Computed values

At the PBE0@PBE level, InAlPAs (space group Pmm2, no. 25) shows a calculated Eg (direct) of 2.259 eV. At the PW91 level, Au4NF (space group P-43m, no. 215) shows a volume of 19 Å³/atom. According to PBE, Sc2AlN3 (space group I4/mmm, no. 139) (under uniaxial strain of +2% in the [110] direction) has a mean transverse strain ε_trans of -0.447 %. According to vdW-DF-cx, In3Cu5O4 (space group C2, no. 5) (remark: doubtful: it includes the strain energy of another functional's geometry) has an E_form of -0.5 eV/atom. According to r2SCAN+D3(BJ), zirconium(IV) bromide (space group P2/c, no. 13) (biaxial ε∥ = +1.5%, (001) plane) has a volume of 33 Å³/atom. In the lab, unstrained MgTi2P2O10 (P21/c) shows a band gap of 3.37 eV (powder, diffuse reflectance). At the PBEsol level, MgTi2P2O10 (space group P21/c, no. 14) (sheared by +1.5% between the [010] and [100] axes) shows a calculated Eg (direct) of 3.358 eV. When CrSi2 (P6222) is measured, the smallest direct gap is 0.67 eV (optical absorption). At the r2SCAN level, C40 chromium disilicide shows a calculated Eg (direct) of 0.787 eV. At the PBEsol level, Ga3AlSb2As2 (space group Cm) shows an E_form of -0.2 eV/atom. At the revPBE level, FeNiF4 (space group Cmmm) shows a volume of 13 Å³/atom. At the PBE level, trigermanium tetranitride (space group I-43d, no. 220) (-2.25% biaxial (110) strain at constant perpendicular cell length) shows a calculated VBM–CBM gap of 2.0 eV. Experimentally, BaFCl (P4/nmm) has a volume of 23.25 Å³/atom (diffraction). According to PBEsol, zhangpeishanite (BaFCl) has a volume of 23 Å³/atom. At the PBE level, Li8SiGeO8 (space group Amm2, no. 38) (under uniaxial strain of -1.6% in the [010] direction) shows a me* of 0.65 m0.